{"formula": "monoclinic AsGa6P4Sb", "sg": "Pm", "case": "(001) biaxial strain, ε = -2.4%", "xc": "DFT-PBEsol", "lattice parameter along the a axis [Å]": 6.677, "cell parameter along the b axis [Å]": 3.854, "unit-cell edge length c [Å]": 9.778, "theoretical density [g/cm³]": 4.877, "avg. NN distance rNN [Å]": 2.354, "minimum distance from Sb to its nearest neighbors [Å]": 2.517}
{"formula": "Pb3Ge2Te5", "sg": "R-3m", "case": "+2% biaxial strain in the (10-10) plane", "xc": "PET-OMat-S (machine-learned potential)", "strain energy per atom [meV per atom]": 5.193, "half-trace of the in-plane stress tensor (compression negative) [GPa]": 1.247}
{"formula": "ilmenite-type CdO3Sn", "xc": "DFT-PBE", "theoretical bandgap [eV]": 0.71, "expt.": "band gap = 3.07 eV (ilmenite)"}
{"formula": "Ag5FBr4", "sg": "I4/mmm", "case": "at 1.5 GPa", "xc": "GFN1-xTB (tight binding)", "average volume per atom [Å^3/atom]": 23.9}
{"formula": "hcp Ru", "case": "(11-20) biaxial strain, ε = -3.6%", "xc": "DFT-PBEsol", "average volume per atom [Å^3/atom]": 12.7, "expt.": "unstrained Ru (P63/mmc): volume = 13.55 Å³/atom (diffraction)"}
{"formula": "cubic S", "sg": "Pm-3m", "xc": "DFT-PBE", "electronic DOS in a window of about ±0.2 eV centered on the Fermi energy [states/eV per atom]": 0.466, "avg. Fermi velocity vF [10⁵ m/s]": 14.68}
{"formula": "trigonal GaN3ScY", "sg": "P3m1", "xc": "DFT (r2SCAN)", "static relative permittivity": 50.1}
{"formula": "beta-O7Si2Y2", "sg": "C2/m", "case": "+1.6% uniaxial strain parallel to [001]", "xc": "DFT-PBE", "average volume per atom [Å^3/atom]": 13.4, "expt.": "unstrained O7Si2Y2 (C2/m): volume = 12.92 Å³/atom (280 K, diffraction)"}
{"formula": "Ti3V2N5", "sg": "R-3m", "case": "at 20 GPa", "xc": "DFT-PBEsol", "average volume per atom [Å^3/atom]": 8.5}
{"formula": "MoSeS", "sg": "P-3m1", "case": "+0.8% biaxial strain in the (0001) plane", "xc": "rev-vdW-DF2", "hole conductivity effective mass (directional harmonic mean) [m0]": 0.814, "strain energy per atom [meV per atom]": 1.657, "half-trace of the in-plane stress tensor (compression negative) [GPa]": 1.886}
{"formula": "hcp Cu", "sg": "P6_3/mmc", "case": "(0001) biaxial strain, ε = -2%", "xc": "PET-OMAD-S (machine-learned potential)", "remark": "without LO-TO splitting", "highest-frequency Γ mode without LO–TO splitting [cm⁻¹]": 255}
{"formula": "tetragonal AlFe2Mn", "sg": "I4/mmm", "case": "under 12 GPa pressure", "xc": "DFT-PBEsol", "average volume per atom [Å^3/atom]": 10.4}
{"formula": "In8P5As2Sb", "sg": "R3m", "xc": "vdW-DF-C09", "theoretical bandgap [eV]": 0.00}
{"formula": "In3AlN4", "sg": "P3m1", "xc": "GFN1-xTB (tight binding)", "elastic modulus C44 [GPa]": 24.70, "Hill-averaged Poisson ratio": 0.333, "HV (empirical estimate) [GPa]": 4.554, "isotropic aggregate VP [km s⁻¹]": 4.682, "polycrystalline transverse sound velocity [km s⁻¹]": 2.341, "elastic-constant Debye temperature TD [K]": 309.5}
{"formula": "Ti4Ir7Co", "sg": "C2/m", "case": "at 5 GPa", "xc": "DFT-PBEsol", "largest Ir–ligand distance in the first coordination shell [Å]": 3.008, "change in cell volume [%]": -1.793}
{"formula": "TlInTi2S6", "sg": "Pmm2", "case": "on the lattice of TlGaTi2S6", "xc": "PBE0", "remark": "doubtful: the step to a band edge, which was taken from another method's bands, may not hold here", "theoretical bandgap [eV]": 1.48}
{"formula": "orthorhombic S8Sn2TeW", "sg": "Pmm2", "xc": "DFT (r2SCAN)", "remark": "doubtful: the cells may differ in a second way, such as a distortion that only some of them made, so their differences needn't come from the stated change", "electronic DOS in a window of about ±0.4 eV centered on the Fermi energy [states/eV per atom]": 0.272}
{"formula": "monoclinic Ti2W3", "sg": "C2/m", "xc": "DFT-PBE", "electronic DOS in a window of about ±0.2 eV centered on the Fermi energy [states/eV per atom]": 1.100}
{"formula": "tetragonal Ce2O8SiSn", "sg": "I-4m2", "case": "(110) biaxial strain, ε = -1%", "xc": "DFT-PBE", "lowest optical phonon frequency at Γ (imaginary shown as negative) [cm⁻¹]": 80.93}
{"formula": "tetragonal HgPb3S6Sn2", "sg": "P4mm", "case": "under 0.5 GPa pressure", "xc": "DFT (LDA)", "average volume per atom [Å^3/atom]": 23.1}
{"formula": "monoclinic N6Nb3Ta2Ti", "sg": "Cm", "case": "strained +6.75% in shear between [001] and [010]", "xc": "WC", "electronic DOS in a window of about ±0.4 eV centered on the Fermi energy [states/eV per atom]": 0.365}
{"formula": "GeO", "sg": "P4/nmm", "case": "at 1.5 GPa", "xc": "HSEsol", "theoretical bandgap [eV]": 1.26}
{"formula": "wurtzite InN", "sg": "P63mc", "case": "+1.5% uniaxial strain along [1-100], other dimensions held", "xc": "PET-OMat-S (machine-learned potential)", "lowest optical phonon frequency at Γ (imaginary shown as negative) [cm⁻¹]": 88.45}
{"formula": "rhombohedral Pd5SiSn", "sg": "R3m", "case": "under 4 GPa pressure", "xc": "DFT-PBEsol", "electronic DOS in a window of about ±0.2 eV centered on the Fermi energy [states/eV per atom]": 0.343}
{"formula": "Zr3TiO8", "sg": "Amm2", "case": "-1.5% uniaxial strain along [100], other dimensions held", "xc": "DFT-PBE", "remark": "doubtful", "hole conductivity effective mass (directional harmonic mean) [m0]": 1.708}
{"formula": "cubic perovskite CdCsF3", "xc": "DFT-PBEsol", "remark": "doubtful", "hole conductivity effective mass (directional harmonic mean) [m0]": 1.017}
{"formula": "rhombohedral C5NbTa4", "sg": "R-3m", "case": "-3% uniaxial strain parallel to [0001]", "xc": "DFT-PBE", "lattice parameter along the a axis [Å]": 3.195, "unit-cell edge length c [Å]": 37.63, "theoretical density [g/cm³]": 13.13, "avg. NN distance rNN [Å]": 2.227, "minimum distance from Ta to its nearest neighbors [Å]": 2.220, "largest Ta–ligand distance in the first coordination shell [Å]": 2.233}
{"formula": "Hf4ZrC5", "sg": "I4/mmm", "xc": "DFT-PBE", "lattice parameter along the a axis [Å]": 3.296, "unit-cell edge length c [Å]": 23.29, "theoretical density [g/cm³]": 11.36, "avg. NN distance rNN [Å]": 2.320, "minimum distance from Zr to its nearest neighbors [Å]": 2.330, "largest Zr–ligand distance in the first coordination shell [Å]": 2.348}
{"formula": "trigonal AgCuInSn", "sg": "P3m1", "case": "under biaxial strain of +3% in the (10-10) plane, other dimensions fixed", "xc": "DFT (r2SCAN)", "theoretical bandgap [eV]": 0.00}
{"formula": "PbHgSSe", "sg": "P3m1", "case": "at 2 GPa", "xc": "hybrid DFT (HSE06)", "theoretical bandgap [eV]": 0.98}
{"formula": "orthorhombic La2O6W", "sg": "Ccce", "xc": "PBE0@PBE", "theoretical minimum direct band gap [eV]": 5.613}
{"formula": "Li2TaNbO6", "sg": "R-3", "case": "+0.5% uniaxial strain along [11-20]", "xc": "revPBE", "theoretical bandgap [eV]": 2.80}